Simulation summary

compound	space group	system	theory	remark	result	lab value
monoclinic In₅BN₃P₃	Cm	-	PBEsol	-	crystallographic density D_x 5.547 g cm⁻³; mean distance to the closest neighbouring atom 2.099 Å; length of lattice vector a 13.65 Å; b lattice parameter 3.688 Å; c 8.930 Å; conventional unit cell angle β 106.4 degrees	-
MnCoNi4Al4	P4mm	+1% biaxial strain in the (001) plane	PBE	-	V/N 12.2 Å^3/atom	-
Co2Mn	I4/mcm	-	PBEsol	-	net magnetic moment μ 0.85 μB/atom	-
trigonal B₂NSb	P3m1	-	PBE+SOC	-	electronic density of states at the Fermi level N(E_F) 0.229 states/eV per atom	-
fcc Pt	-	-	LDA	-	bulk elastic modulus 318 GPa	bulk modulus 277 GPa (298 K)
AuCrO2	C2/m	-	PET-OMat-S (machine-learned potential)	doubtful: it relaxed to a cell whose proportions differ from the given one's by over 8%	Voigt–Reuss–Hill shear modulus 55.18 GPa; modulus of elasticity (Hill average) 147.7 GPa; ν_H 0.338; polycrystalline P-wave velocity 4.941 km s⁻¹; aggregate shear-wave velocity V_S 2.442 km s⁻¹; θ_D from elastic constants 350.7 K	-
orthorhombic HfZrNiSi₄	Cmcm	-	PBE	-	V/N 15.7 Å^3/atom	-
cubic CaZrO₃	Pm-3m	-	SevenNet-l3i5 (machine-learned potential)	-	V/N 14.4 Å^3/atom	volume 12.99 Å³/atom (diffraction)
cubic SrCaFeTaO₆	F-43m	-	PBEsol	-	net magnetic moment μ 0.45 μB/atom	-
Ir2Pd	I4/mmm	-4.5% uniaxial strain along [001]	LDA	-	lowest ω_opt(Γ) (< 0 if imaginary) 153.5 cm^-1	-
hexagonal Co₄PtGe	P-6m2	-	r2SCAN	-	net magnetic moment μ 1.18 μB/atom	-
CaPbRu2O6	I-42m	-	LDA	-	net magnetic moment μ 0.09 μB/atom	-
trigonal AgInAu₂Sn	P3m1	+1.2% biaxial strain in the (10-10) plane	PET-OMat-S (machine-learned potential)	-	V/N 22.8 Å^3/atom	-
CdMnFe4O8	F-43m	-	PBE+U	-	highest spin magnetic moment among all atomic sites 4.510 μ_B	-
Sn₂VSe₆	-	sheet, +0.75% biaxial strain in its plane	LDA	-	E_vac − E_F 5.83 eV	-
NbRu2Al	Fm-3m	-	optB88-vdW	-	bulk elastic modulus 232 GPa	-
rhombohedral Hf₂NbCr₂N₅	R3m	-	LDA	-	net magnetic moment μ 0.38 μB/atom	-
Al3P2As	P3m1	on the lattice of Ga3P2As	PBEsol	-	conduction-band effective mass 0.31 m₀	-
tetragonal GdRu₄Ga₈	I4/mmm	-	PBEsol	-	net magnetic moment μ 0.53 μB/atom	-
monoclinic TaNbO₅	Cm	-	HSE06@PBE	-	calculated VBM–CBM gap 4.66 eV	-
rhombohedral PtCoCu₂	R3m	-	SevenNet-l3i5 (machine-learned potential)	-	V/N 12.7 Å^3/atom	-
tetragonal CsBrF	I4/mmm	+0.75% biaxial strain in the (001) plane	PBEsol	-	length of lattice vector a 4.311 Å; c 19.54 Å; crystallographic density D_x 4.241 g cm⁻³; mean distance to the closest neighbouring atom 2.564 Å; shortest F–neighbor distance in the first coordination shell 2.412 Å; longest F bond length in the first coordination shell 2.412 Å	-
monoclinic SiWO₅	Pm	-	HSE06@PBE	-	calculated VBM–CBM gap 4.31 eV	-
rhombohedral LaYAl₂O₆	R32	-	PBE	-	V/N 10.8 Å^3/atom	-